Q: What does HSEsol give for the (100) facet of TiWO₅ (Pmn2₁) (5.7 Å thick)?
A: The conduction band minimum below the vacuum level is 5.10 eV.

Task: estimate the PBE result for the (010) facet of Ga₂GeSiO₇ (Cm) (8.2 Å thick).
Answer: conduction band minimum below the vacuum level 4.74 eV

Q: What does HSEsol give for the (10-10) surface of 2H-SiC (P63mc) (5.4 Å film, hydrogen-capped)?
A: The conduction band minimum below the vacuum level is 1.34 eV.

Q: What does PBE give for the (110) facet of germanium-I (6.1 Å slab, dangling bonds saturated with H)?
A: The conduction band minimum below the vacuum level is 3.56 eV.

Q: What does PBE0@PBE give for a 2D form of SnGeS₂ (Pmc2₁) (number of layers: 4) (remark: doubtful)?
A: The conduction band minimum below the vacuum level is 4.16 eV.

Task: estimate the LDA result for the (112̄0) facet of Al₂PAs (R3m) (5.9 Å thick).
Answer: conduction band minimum below the vacuum level 5.35 eV

Task: estimate the HSE06@PBE result for a (010) film of GaAl2P3 (about 12 Å thick ({110} on the underlying cubic axes)).
Answer: conduction band minimum below the vacuum level 4.06 eV

Task: estimate the HSE06@PBE result for a 2D form of 3R-molybdenum(IV) selenide (number of layers: 3) (remark: doubtful).
Answer: conduction band minimum below the vacuum level 3.75 eV

Task: estimate the optB88-vdW result for a 2D form of Sn₂Pt₂S₇Se (Cm) (1 monolayer) (remark: doubtful).
Answer: conduction band minimum below the vacuum level 4.93 eV

Q: What does PBE give for the (100) facet of YAgTe₂ (P4̄2₁m) (13.8 Å thick)?
A: The conduction band minimum below the vacuum level is 4.39 eV.

Q: What does r2SCAN+D3(BJ) give for a slab cut parallel to the (112̄0) plane of Cd₂PCl (thickness t ≈ 9 Å (ordered-cell indices), As substitution at the outermost P sites)?
A: The conduction band minimum below the vacuum level is 4.20 eV.

Task: estimate the HSE06 result for the (111) facet of C (carbon) (Fd3̄m) (12.3 Å slab, dangling bonds saturated with H).
Answer: conduction band minimum below the vacuum level 0.84 eV

Task: estimate the r2SCAN result for the (100) facet of HfGeO₄ (hafnium germanate) (Cmmm) (9.9 Å thick).
Answer: conduction band minimum below the vacuum level 6.74 eV

Q: What does HSE06@PBE give for a 2D form of WS₂ (tungsten disulphide) (P6₃/mmc) (number of layers: 3)?
A: The conduction band minimum below the vacuum level is 3.69 eV.
Experiment gives WS2 (R3m) an electron affinity of 3.62 eV (film, 1 layer, inverse photoemission with UPS).

Task: estimate the optB86b-vdW result for a 2D form of Ga₂TeSe (R3m) (number of layers: 3) (remark: doubtful).
Answer: conduction band minimum below the vacuum level 4.07 eV

Q: What does MS2 give for the (100) facet of HfO₂ (hafnium dioxide) (P4₂/nmc) (8.8 Å thick)?
A: The conduction band minimum below the vacuum level is 1.61 eV.
As measured, HfO2 (phase not stated) has an electron affinity of 2.7 eV.